Within PET-OMAD-S (machine-learned potential), Sb7GaP4As4 (Pmm2) is found to have a frequency of the lowest Γ-point optical mode (negative values denote imaginary frequencies) of 24.14 cm-1.
Na2H3 (R-3c) was studied in PET-MAD-S 1.6 (machine-learned potential), where its heat of formation equals 0.30 eV atom⁻¹.
WAlN2 (P3m1) was studied in PW91, where its D(E) averaged from about 0.2 eV below to about 0.2 eV above EF equals 0.686 states/eV per atom and its mean Fermi speed equals 2.362 10⁵ m/s.
ordered SnS1.5Se0.5 (Imm2) (+0.75% equibiaxial strain in (001)) was studied in PET-OMat-S (machine-learned potential), where its average volume per atom equals 25.4 Å3/atom.
Al2PN (P-4m2) (at p = 2 GPa) was studied in GGA-PBE, where its density of states at the Fermi level equals 0.093 states/eV per atom.
hexagonal tungsten monocarbide ((0001)-plane biaxial strain: -4.5%, cell clamped out of plane) was studied in r2SCAN meta-GGA, where its calculated band gap Eg equals 0.00 eV. As measured, unstrained WC (P-6m2) has a band gap of 0 eV (a metal, no gap).
Within DFT-LDA, ordered PtS0.75Se1.25 (P3m1) (remark: doubtful: it includes the strain energy of another functional's geometry) is found to have a heat of formation of -0.46 eV atom⁻¹.
MgCrPBr (Pmm2) was studied in GGA-PBEsol, where its maximum distance from Mg to its first-shell neighbors equals 2.689 Å.
GaP (gallium monophosphide) (+1% axial strain in the [110] direction) was studied in GFN1-xTB (tight binding) (remark: without LO-TO splitting), where its maximum zone-center phonon frequency (no LO-TO splitting) equals 301 cm-1. Experiment gives unstrained GaP (zinc blende, F-43m) a highest zone-centre phonon of 367 cm⁻¹ (Raman spectroscopy).
Within HSE06 hybrid DFT, HfO2 (P42/mnm) (on the lattice of TiO2) is found to have a calculated band gap Eg of 5.78 eV. In the lab, unstrained HfO2 (amorphous) shows a band gap of 5.7 eV (electron energy loss spectroscopy).
Within PET-OMat-S (machine-learned potential), a sheet of Ti2Cl3Br3 (+0.5% biaxial strain in its plane) is found to have an E_strained − E_unstrained of 0.154 meV per atom and a mean normal membrane stress (tension positive) of 0.114 N/m.
Within PBE+D3(BJ), WS2 (tungsten(IV) sulfide) (P63/mmc) ((0001)-plane biaxial strain: +4.5%, cell clamped out of plane) is found to have a mean NN distance of 2.441 Å, a minimum first-shell coordination distance d_min of W of 2.441 Å and a maximum distance from W to its first-shell neighbors of 2.441 Å.
ordered Cd0.75Hg0.25Te (P-43m) (+1% equibiaxial strain in (001)) was studied in BLYP, where its average volume per atom equals 39.3 Å3/atom.
Within GGA-PBEsol, PdNiGe2 (Pmn21) is found to have a maximum distance from Ge to its first-shell neighbors of 2.887 Å.
Within GGA-PBEsol, Y3ScSi6N8O6 (Cm) (-1% uniaxial strain along [100]) is found to have an average volume per atom of 11.4 Å3/atom.
Within rigid-ion Morse (force field), CaZnO2 (P-4m2) (+1.5% equibiaxial strain in (001)) (remark: doubtful: it relaxed to a cell whose proportions differ from the given one's by over 8%) is found to have an average volume per atom of 12.7 Å3/atom.